Computed values

1. GeSi3 (space group P2/m), -0.8% biaxial strain in the (100) plane: Tersoff (force field) strain energy per atom 1.705 meV per atom, average in-plane normal stress (+ tensile, − compressive) -1.684 GPa
2. Ge2SnTiO6 (space group P4/mmm): AM05+U computed band gap E<sub>g</sub> 1.58 eV
3. IrV<sub>3</sub>O<sub>8</sub> (iridium vanadium oxide) (space group C2/m): MS2 computed band gap E<sub>g</sub> 0.00 eV
4. ZnSnSe<sub>2</sub> (zinc tin selenide) (space group Pm): BLYP formation energy from the elements -0.57 eV/atom
5. LiHgP (lithium mercury phosphide) (space group F-43m), ε<sub>biax</sub> = +2% in the (111) plane: GGA-PBE (remark: without LO-TO splitting) ω<sub>max</sub>(Γ) 243 cm^-1
6. ordered Ta<sub>0.5</sub>Nb<sub>0.5</sub>Ru<sub>3</sub> (space group P4/mmm), [100] axis strained by +1.5%, remaining dimensions unchanged: GGA-PBEsol (remark: doubtful) strain energy per atom 3.715 meV per atom
7. WC-type niobium mononitride, under 3 GPa: GGA-PBEsol unit cell dimension a 2.920 Å, c lattice constant 2.844 Å, theoretical density 8.453 g cm⁻³, mean nearest-neighbor separation 2.206 Å, shortest bond length from N to its first coordination sphere 2.206 Å, first-shell N bond distance (max.) 2.206 Å; vs experimental value: NbN (WC type, P-6m2) at ambient pressure: a = 2.95 Å (Nb-rich limit of homogeneity range); NbN (fcc, Fm-3m) at ambient pressure: density 8.47 g/cm³
8. La3MnNi3 (space group Cmcm): GGA-PBE largest single-site spin moment (m<sub>max</sub>) 3.350 μB
9. NbWS2Se2 (space group P3m1), -2.4% biaxial strain in the (0001) plane: LDA mean atomic volume 18.0 Å³ per atom
10. Cd2ZnSTe2 (space group Imm2): GLLB-SC computed direct gap E<sub>g</sub>,dir 1.502 eV
11. yttrium monoaluminate (space group R32): HSE computed band gap E<sub>g</sub> 5.94 eV
12. Bi<sub>2</sub>OSe<sub>2</sub> (space group P4/nmm): LDA (VWN) computed direct gap E<sub>g</sub>,dir 0.735 eV
13. ordered Sn<sub>0.75</sub>Ge<sub>0.25</sub>O (space group P2<sub>1</sub>), ε<sub>biax</sub> = -1% in the (010) plane: rev-vdW-DF2 m<sub>e</sub>* 0.36 m_0
14. GaAlAs2 (space group P1), P1 order: SevenNet-l3i5+D3(BJ) (machine-learned potential) mean atomic volume 22.9 Å³ per atom
15. Br<sub>3</sub>Cl<sub>3</sub>Cs<sub>2</sub>PbSn (space group Pm), under 4.5 GPa: GGA-PBE (remark: doubtful) shortest bond length from Cl to its first coordination sphere 2.680 Å, first-shell Cl bond distance (max.) 2.824 Å
16. ordered In<sub>0.5</sub>Ga<sub>0.5</sub>N (space group P3m1): PBE0 computed direct gap E<sub>g</sub>,dir 1.831 eV; vs experimental value: In0.5Ga0.5N (alloy, wurtzite, P63mc): band gap 1.75 eV (film, 295 K, optical absorption)
17. RbKFeF<sub>4</sub> (rubidium potassium iron fluoride) (space group P4/mmm): PBE+U computed E<sub>g</sub> sampled on the k-grid (possibly larger than the full-zone gap, set to 0 when less than 0.1 eV) 3.32 eV
18. YFe5 (space group P6/mmm): SevenNet-0 (machine-learned potential) mean atomic volume 14.4 Å³ per atom; vs experimental value: volume 13.90 Å³/atom (diffraction)
19. LuAlO3 (space group I4/mcm): SevenNet-0 (machine-learned potential) lowest Γ-point phonon frequency excluding acoustic modes (imaginary reported as negative) -196.8 cm^-1
20. CGe<sub>2</sub>Si<sub>2</sub>Sn (space group Cm), under biaxial strain of +2.4% in the (001) plane, other dimensions fixed: r²SCAN mean nearest-neighbor separation 2.173 Å, shortest bond length from Si to its first coordination sphere 1.916 Å, first-shell Si bond distance (max.) 2.123 Å
21. Sr<sub>3</sub>PbO (strontium lead oxide) (space group Pm-3m), fixed Ba<sub>3</sub>PbO cell: GGA-PBEsol mean nearest-neighbor separation 2.951 Å, avg. NN distance at the Sr site (2 neighbors) 2.725 Å
22. CuPt-ordered InGaP2 (space group R3m), +1.5% biaxial strain in the (0001) plane: LDA hole effective mass m<sub>h</sub>* harmonically averaged over directions 0.175 m_0, strain energy per atom 4.758 meV per atom, average in-plane normal stress (+ tensile, − compressive) 2.367 GPa
23. Ag<sub>4</sub>Cl<sub>3</sub>F (space group P4/mmm): SevenNet-0 (machine-learned potential) formation energy from the elements -0.61 eV/atom
24. AlBN<sub>2</sub> (space group Cm), under 12 GPa: rev-vdW-DF2 mean atomic volume 8.8 Å³ per atom